Computed values

crystal  space group  system  lab value  functional  result
tetragonal Ti2NbCN2  I4/mmm  -  -  DFT (r2SCAN)  density of states N(E) averaged over approximately EF ± 0.2 eV 0.339 states/eV per atom; isotropic shear modulus μ (Hill approximation) 206.6 GPa; E_VRH 503.5 GPa; single-crystal elastic constant C11 560.6 GPa; single-crystal elastic constant C12 211.7 GPa; single-crystal elastic constant C13 121.2 GPa
α-lithia  -  -  bulk modulus = 82 GPa (300 K, from elastic constants by inelastic neutron scattering)  DFT (PBEsol)  K0 84 GPa
rock-salt lithium hydride  -  at 10 gigapascals  LiH (NaCl, Fm-3m) at ambient pressure: bulk modulus = 36 GPa  DFT (PBEsol)  K0 69 GPa
LaSc3P4  Pm-3m  -  -  PET-OMAD-S (machine-learned potential)  volume 21 Å3/atom
trigonal ScAlN2  P3m1  (0001) plane strained biaxially by +2.4%  -  DFT (PBEsol)  volume 12 Å3/atom
Na4HI3  Pm-3m  -  -  DFT-LDA  heat of formation -1.2 eV/atom
cubic cadmium sulphide  F-43m  at 4 gigapascals  CdS (F-43m) at ambient pressure: volume = 24.81 Å³/atom (diffraction)  DFT (PBEsol)  volume 23 Å3/atom
tetragonal Ga2AlN3  I-4m2  -  Ga2AlN3 (alloy, P63mc): band gap = 4.09 eV (film, photoluminescence peak)  rVV10  computed E_gap 2.4 eV
cubic diamond (carbon)  -  uniaxial strain ∥ [001]: -0.8%  unstrained C (diamond, Fd-3m): smallest direct gap = 7.4 eV (298 K)  DFT (PBEsol)  computed minimum direct energy gap 5.433 eV
rock-salt CaS  Fm-3m  +1.6% biaxial strain in the (111) plane  unstrained CaS (Fm-3m): volume = 23.03 Å³/atom (diffraction)  DFT (PBEsol)  volume 23 Å3/atom
tetragonal GeSi5  I-4m2  -  -  DFT (PBEsol)  volume 20 Å3/atom
t-zirconium dioxide  -  at 2.5 gigapascals  ZrO2 (tetragonal, P42/nmc) at ambient pressure: band gap = 5.8 eV  SCAN  computed E_gap 4.6 eV